Computed values

Task: estimate the r²SCAN result for BiSbOS₂ in No. 36.
Answer: optical absorption threshold at 10 per micron 2.244 eV, spectral reflectance at 589 nm 36.14 %, n at 589 nm 3.986, n at 193 nm 1.277 and extinction coefficient k at 193 nm 2.065

Task: estimate the rVV10 result for As_Se (site 1 of 5) in ordered NbWS₁.₅Se₂.₅ in No. 6 (sublattice concentration 1/10).
Answer: D(E) averaged from about 0.4 eV below to about 0.4 eV above EF 0.510 states/eV per atom

Task: estimate the r²SCAN result for Ni₄Ac₈Mg₄O₂₃N in No. 99.
Answer: unit cell dimension a 7.823 Å and c-axis lattice parameter 7.828 Å

Q: What does SevenNet-0 (machine-learned potential) give for the (11-20) surface of SmTlS2 in R-3m (6.1 Å film)?
A: The E_surf is 0.69 J m⁻².

Task: estimate the GGA-PBEsol result for neutral V_Se (next to 2 Cd and 2 Zn) in ordered Cd₀.₅Hg₀.₂₅Zn₀.₂₅Se in No. 38 (vs. pure elements, 32 atoms/cell).
Answer: formation energy E_f 2.84 eV

Q: What does r²SCAN give for neutral V_Pt (site 2 of 4) in ZnPt₉Sc₂ in No. 123 (24 atoms per supercell)?
A: The avg. 1NN radial relaxation around the defect (+ outward, − inward) is -0.024 Å and the maximum host-atom displacement is 0.073 Å.

Q: What does GGA-PBEsol give for KRbLi2Te2 in P4mm?
A: The bulk modulus is 20 GPa.

Task: estimate the HSE06+D3(BJ) result for a two-dimensional crystal of ScTeI in No. 156 (4 monolayers) (remark: doubtful).
Answer: CBM depth below vacuum 3.27 eV

Task: estimate the r²SCAN result for Ta substituting for Hf in HfZr4Zn5 in P4/mmm (1 in 4).
Answer: substitution energy 0.92 eV

Measurements on VSi2 (P6422) find a work function of 4.63 eV (photoemission in ultrahigh vacuum).
Task: estimate the HSE result for a hexagonal vanadium disilicide(112̄0) slab (film thickness 7.5 Å).
Answer: electron work function 4.42 eV

Q: What does GGA-PBEsol give for a thin (100)-oriented layer of Au₂YbSi₂ (roughly 11 Å in thickness, outermost Au sites occupied by Pt)?
A: The average distance from each atom to its closest neighbor is 2.541 Å, the thickness excluding van der Waals radii is 8.879 Å and the substituent–host nearest-neighbor distance in the film is 2.400 Å.

Task: estimate the GGA-PBEsol result for Zn_Mn in MnZrGe₂ in No. 129 (sublattice concentration 1/8).
Answer: D(E) averaged from about 0.4 eV below to about 0.4 eV above EF 0.500 states/eV per atom, spin polarisation in the vicinity of the Fermi level 7.73 %, net μ_spin per cell 13.69 Bohr magnetons and largest atomic spin magnetic moment 2.227 Bohr magnetons

Q: What does r2SCAN+SOC give for Si_As (site 3 of 5) in Ga₂In₄PAs₅ in No. 25 (sublattice concentration 1/10) (remark: doubtful: it includes the strain energy of another functional's geometry)?
A: The substitution energy is 1.70 eV.

Task: estimate the MS-B86bl result for BiMg₇Te₈ in No. 115 (large pair separation) (remark: doubtful: the cell, or its vacuum, may be too small for this result).
Answer: pair interaction energy (negative = attractive) -0.358 eV

Task: estimate the mBEEF result for a Zn₂TiMg(110) slab in No. 225 (film thickness 6.7 Å).
Answer: calculated energy band gap 0.00 eV

Task: estimate the HSE result for Zr3Sc5Pb8 in Cm (remark: doubtful: it includes the strain energy of another functional's geometry).
Answer: E_form -0.33 eV per atom

Task: estimate the MACE-MPA-0 (machine-learned potential) result for Hg2Mg3STe3Se in Pm.
Answer: polycrystalline shear wave velocity 1.686 km s⁻¹ and Debye temperature ΘD from the average sound velocity 176.9 K

Q: What does optB86b-vdW give for the (100) surface of SrPdAl3 in I4mm (8.7 Å film) (remark: doubtful: it includes the strain energy of another functional's geometry)?
A: The E_surf is 1.17 J m⁻².

Q: What does HSE give for a Tl₂BeGeTe₄(001) slab in No. 121 (film thickness 16.4 Å)?
A: The calculated min. direct gap is 0.869 eV.

Q: What does HSE give for an Al₃V₂(001) slab in No. 213 (film thickness 11.6 Å)?
A: The calculated energy band gap is 0.00 eV.

Q: What does MS-B86bl give for the (101) surface of U3Si in I4/mcm (9.7 Å film)?
A: The D(E) averaged from about 0.2 eV below to about 0.2 eV above EF is 2.565 states/eV per atom.

Task: estimate the HISS result for an Al₂Ni₃Co₂(100) slab in No. 12 (film thickness 11.2 Å).
Answer: calculated energy band gap 0.00 eV

Q: What does r²SCAN give for a (110) film of HfAuCuIn (about 9 Å thick, with Zn for the outermost Cu)?
A: The electron work function is 4.36 eV.

Task: estimate the r2SCAN+D3(BJ) result for the (100) surface of NbPd2 in I4/mmm (5.0 Å film).
Answer: E_surf 2.77 J m⁻²